Sc₃SnGe in Pm-3m, no. 221
functional: PET-OMat-S (machine-learned potential)
G_Hill: 37.08 GPa
Young's modulus (Voigt–Reuss–Hill average): 92.98 GPa
elastic stiffness coefficient c11: 177.9 GPa
elastic stiffness coefficient c12: 5.38 GPa
elastic stiffness coefficient c44: 19.35 GPa
Poisson's ratio from the Hill-averaged bulk and shear moduli: 0.254

beta′-AgZn in Pm-3m, no. 221
functional: PBE+D3
cell volume per atom: 15.7 Å3/atom
experiment: volume 15.72 Å³/atom (diffraction)

InGaS₂, two-dimensional crystal, at the lattice parameters of InGaSe₂
functional: GGA-PBEsol
remark: doubtful
E_vac − E_CBM: 5.01 eV

HfSi in P63/mmc, started as NiAs type
functional: GGA-PBE
D(E) averaged from about 0.4 eV below to about 0.4 eV above EF: 0.363 states/eV per atom
relative energy vs. the Cmmm polymorph: 17.64 meV per atom

MgZnO2 in Pmn21
functional: rigid-ion Morse (force field)
cell volume per atom: 11.8 Å3/atom

CdZnO2 in P-4m2
functional: GGA-PBEsol
incompressibility: 123 GPa

MnFePtNi₉ in P4mm, no. 99, biaxial ε∥ = -2.4%, (110) plane
functional: GGA-PBEsol
cell volume per atom: 10.7 Å3/atom

WSiC2 in Cm
functional: SevenNet-0 (machine-learned potential)
remark: without LO-TO splitting
highest Γ-point phonon frequency: 743 cm-1

Mg₄SiGe in P4/mmm, no. 123, uniaxial strain ∥ [100]: +1.5%
functional: GGA-PBE
remark: without LO-TO splitting
highest Γ-point phonon frequency: 326 cm-1

SnGe₅ in Imm2, no. 44, biaxial ε∥ = +2.4%, (100) plane
functional: GGA-PBE
D(E) averaged from about 0.2 eV below to about 0.2 eV above EF: 0.056 states/eV per atom

Ti₂S₃Se in P3m1, no. 156
functional: optB88-vdW
D(E) averaged from about 0.2 eV below to about 0.2 eV above EF: 0.195 states/eV per atom

AgPS₂ in R-3, no. 148
functional: GGA-PBEsol
electron effective mass m*: 1.71 m_0

In₅P₄Sb in R3m, no. 160, biaxial ε∥ = -2%, (11-20) plane
functional: PET-OMat-S (machine-learned potential)
E_strained − E_unstrained: 7.066 meV per atom
average in-plane stress (tensile positive): -2.057 GPa

ZrCl₄ (zirconium tetrachloride) in P2/c, no. 13, under 1.5 GPa pressure
functional: r2SCAN+D3(BJ)
longest Zr–neighbour distance in the first coordination sphere: 2.655 angstrom
volume strain εV: -7.947 %

Ba₂CdGeO₅ in Pmm2, no. 25, under 3 GPa pressure
functional: r2SCAN meta-GGA
cell volume per atom: 16.3 Å3/atom

BN (boron nitride) in P6₃/mmc, no. 194, biaxial ε∥ = -1%, (0001) plane
functional: GLLB-SC
remark: doubtful
hole effective mass (harmonic mean over directions): 1.418 m_0